When TaNi5 in Cmmm (on the lattice of VNi5) is calculated with MACE-MPA-0 (machine-learned potential) (remark: without LO-TO splitting), the highest optical phonon frequency at Γ is 288 cm-1.
We ran HSE06+D3(BJ) on SnTiZrS6 in P3m1 (under uniaxial strain of +1% in the [11-20] direction) and found that its volume per atom is 21 A^3/atom.
We ran DFT-HSE06 on SiCO4 in P1 (remark: doubtful: it includes the strain energy of another functional's geometry) and found that its formation energy per atom is -1.9 eV per atom.
When Al2Pt4ScY in P-6m2 is calculated with PET-OMat-S (machine-learned potential) (remark: without LO-TO splitting), the highest optical phonon frequency at Γ is 305 cm-1.
We ran MGGAC on AgAuCuSbSe4 in P222 (on the lattice of AgAuCuSbTe4) and found that its calculated band gap Eg is 0.0 eV.
When AuAg2Ta3 in C2/m is calculated with PET-OMat-S (machine-learned potential), the volume per atom is 18 A^3/atom.
We ran TASK on RhAcH6 in R-3m and found that its electron effective mass m* is 0.50 m₀.
We ran PET-OMAD-S (machine-learned potential) on NiRh2 in Immm and found that its bulk elastic modulus is 258 GPa.
When AlGa2In3As6 in Pmm2 (in the In3Ga2AlSb6 lattice) is calculated with DFT-r2SCAN, the mean nearest-neighbour distance is 2.727 angstrom and the average As-site bond length (4 nearest neighbors) is 2.751 angstrom.
We ran PET-OMAD-S (machine-learned potential) on Zn2Y3Sr in P4/mmm and found that its formation energy per atom is -0.2 eV per atom.
As measured, GaP (F-43m) has a volume of 20.24 Å³/atom (diffraction). We ran PET-OMAD-S (machine-learned potential) on 3C-GaP and found that its volume per atom is 20 A^3/atom.
As measured, TiBaO3 (P4mm) has a band gap of 3.23 eV. When rhombohedral TiBaO3 is calculated with TPSS, the calculated band gap Eg is 1.9 eV.
Experimentally, unstrained BeSe (F-43m) has a band gap of 4.0 eV. When zinc-blende BeSe in F-43m (-1.2% equibiaxial strain in (111)) is calculated with CAM-B3LYP, the calculated band gap Eg is 6.4 eV.
We ran DFT-PBEsol on GaLaSi2 in P-3m1 and found that its volume per atom is 21 A^3/atom.
When Bi2Sb2S2Te3Se in Cm is calculated with DFT (LDA) (remark: doubtful: it includes the strain energy of another functional's geometry), the formation energy per atom is -0.2 eV per atom.
When Ta2ZrCN2 in I4mm is calculated with DFT-PBEsol, the elastic stiffness coefficient c44 is 125.8 GPa, the basal-plane Drude plasma energy ħω_p is 9.182 eV, the basal-plane ρλ is 5.519 10⁻¹⁶ Ω m², the Voigt-Reuss-Hill Poisson ratio ν_VRH is 0.259, the polycrystalline longitudinal sound velocity is 6.496 km/s and the polycrystalline transverse sound velocity is 3.704 km/s.
When ZnSr2O3 in Immm is calculated with rigid-ion Morse (force field), the volume per atom is 14 A^3/atom.
We ran DFT-PBEsol on PbCaRb2O4 in P2/m and found that its formation energy per atom is -1.7 eV per atom.
When MoNb2HfO6 in R3 is calculated with DFT-r2SCAN (remark: doubtful: two programs disagree under PBEsol), the lattice parameter a is 5.105 angstrom and the cell length c is 15.79 angstrom.
When tetragonal Ni3Ta ((100) biaxial strain, ε∥ = +2.4%, ε⊥ = 0) is calculated with DFT-HSE06, the D(E) averaged from about 0.2 eV below to about 0.2 eV above EF is 0.268 states/eV per atom, the average vF is 6.206 10⁵ m/s, the energy relative to the unstrained structure is 21.25 meV per atom and the ⟨σ∥⟩ (tension positive) is 11.16 GPa.
When MnRh in Pm-3m (+0.8% biaxial strain in the (110) plane) is calculated with DFT-HSE06, the magnetic moment per atom is 2.5 Bohr magnetons per atom.
When HgCdSr4As4 in Cm (-1% equibiaxial strain in (001)) is calculated with DFT-HSE06, the volume per atom is 29 A^3/atom.
We ran DFT-r2SCAN on Ti2SiC in P4/mmm (ε = +1% along [100], all other strain components zero) and found that its mean nearest-neighbour distance is 2.373 angstrom, its minimum distance from C to its nearest neighbors is 2.373 angstrom and its first-shell C bond distance (max.) is 2.383 angstrom.
In experiments on SnMgO3 (phase not stated), the optical gap is 3.38 eV (film, direct allowed, spray-deposited from 1:1 Mg:Sn solution, annealed at 500 C, Tauc plot). When SnMgO3 in Cmcm is calculated with DFT-HSE06, the calculated band gap Eg is 3.6 eV.